Calculated properties

With HSE06+D3(BJ), we obtain for antifluorite Na2Se [Fm-3m] (-1.5% uniaxial strain along [001]) a theoretical smallest direct gap of 3.031 eV.
Calculations on B1 lead monotelluride (+1.5% (001) biaxial strain) with PBE0 yield a theoretical smallest direct gap of 1.653 eV. In the lab, unstrained PbTe (rocksalt, Fm-3m) shows a smallest direct gap of 0.32 eV (300 K, direct).
With HSE06@PBE, we obtain for ordered Mg₀.₅Zn₀.₅Se [P3m1] (+1% (0001) biaxial strain) a theoretical smallest direct gap of 2.568 eV.
Calculations on Ga₂AlPAs₂ [I4̄m2] with DFT-PBE yield a theoretical smallest direct gap of 1.045 eV.
With DFT-HSE06, we obtain for CaCl₂ (calcium dichloride) [Fm3̄m] a theoretical smallest direct gap of 6.411 eV. Experimentally, CaCl2 (Pnnm) has a band gap of 10.5 eV (single crystal, XPS and quantum yield).
With GW (G0W0 from PBE), we obtain for Ga₃P₂Sb [I4̄m2] a theoretical smallest direct gap of 1.190 eV. Measurements on Ga3P2Sb (alloy, F-43m) find a band gap of 1.7 eV (film, spectroscopic ellipsometry).
With WC, we obtain for KCaF3 [Pm-3m] a theoretical smallest direct gap of 6.477 eV. As measured, KCaF3 (Pnma) has a band gap of 10.86 eV.
With revTPSS, we obtain for ordered Sc₀.₅Al₀.₅N [P3m1] a theoretical smallest direct gap of 3.227 eV.